{"compound": "tetragonal germanium oxide", "system": "aluminum incorporated on the germanium sublattice, 1 in 8", "observed": "undoped GeO2 (rutile, P42/mnm): band gap = 4.68 eV (10 K, optical absorption)", "method": "PBEsol", "theoretical widest gap near the Fermi level [eV]": 2.179, "theoretical gap between filled and empty levels [eV]": 0.000}
{"compound": "SnBiSbTe4", "space_group": "R3m", "system": "sheet, 1 layer", "method": "r2SCAN+rVV10", "remark": "doubtful", "electron affinity [eV]": 4.29}
{"compound": "Pd3In", "space_group": "No. 221", "system": "(111) surface plane, 6.8 Å film", "method": "PET-MAD-S 1.6 (machine-learned potential)", "surface energy [J/m²]": 1.30}
{"compound": "ordered Cd2Sn0.5Si0.5O4", "space_group": "No. 10", "method": "PBEsol", "mean distance from Sn to its 6 nearest neighbours [Å]": 2.076, "mean distance from Si to its 6 nearest neighbours [Å]": 1.883}
{"compound": "antifluorite dilithium selenide", "system": "arsenic incorporated on the selenium sublattice, 1 in 16", "method": "HSE06", "theoretical widest gap near the Fermi level [eV]": 3.014, "theoretical gap between filled and empty levels [eV]": 0.000, "net spin moment of the cell [μB]": 1, "largest spin moment on one atom [μB]": 0.301}
{"compound": "V2Cl", "space_group": "No. 21", "system": "(001) surface plane, 17.2 Å film", "method": "PBE", "surface energy [J/m²]": 3.84}
{"compound": "rock-salt AlAs", "space_group": "Fm-3m", "system": "(110) surface, 13.0 Å film", "method": "WC", "density of states at the Fermi level [states/eV per atom]": 0.271}
{"compound": "ordered MnPS1.5Te1.5", "space_group": "No. 8", "method": "PBE", "density of states within about 0.2 eV of the Fermi level [states/eV per atom]": 0.299, "spin polarisation near the Fermi level [%]": 43.90, "largest spin moment on one atom [μB]": 4.410}
{"compound": "TiMoAl6", "space_group": "C2/m", "system": "Sn substituting for Al (next to 8 Al, 3 Mo and 1 Ti), 1 in 18", "method": "r2SCAN", "density of states within about 0.4 eV of the Fermi level [states/eV per atom]": 0.296}
{"compound": "MgPbO2", "space_group": "P4/nmm", "system": "(100) surface, 6.4 Å film", "method": "PBEsol+D3(BJ)", "electron affinity [eV]": 3.31}
{"compound": "ordered Cd0.75Zn0.25Te0.25Se0.75", "space_group": "No. 160", "method": "PBE", "longitudinal speed of sound in a polycrystal [km/s]": 3.520, "transverse speed of sound in a polycrystal [km/s]": 1.751, "elastic Debye temperature [K]": 189.0}
{"compound": "Sr2MgB2S6", "space_group": "No. 12", "system": "phosphorus incorporated on the sulfur sublattice (3-fold site), 1 in 18", "method": "r2SCAN+D3(BJ)-ATM", "remark": "doubtful: it includes the strain energy of another functional's geometry", "substitution energy [eV]": 2.56}
{"compound": "LaIr3", "space_group": "R-3m", "observed": "band gap = 0 eV (a metal, no gap)", "method": "SCAN", "theoretical band gap [eV]": 0.00}
{"compound": "Ni3In2Sb2", "space_group": "No. 12", "system": "(001) surface plane, 14.9 Å film", "method": "PBEsol", "density of states within about 0.2 eV of the Fermi level [states/eV per atom]": 0.390}
{"compound": "Bi3Sb3Se3TeS5", "system": "2D form", "method": "PBEsol", "remark": "doubtful", "ionization energy [eV]": 5.55}
{"compound": "Ge5Si", "space_group": "No. 44", "system": "(010) surface plane, 6.1 Å film, hydrogen-capped", "method": "r2SCAN", "surface energy relative to the bulk and H2 molecules [J/m²]": 0.335}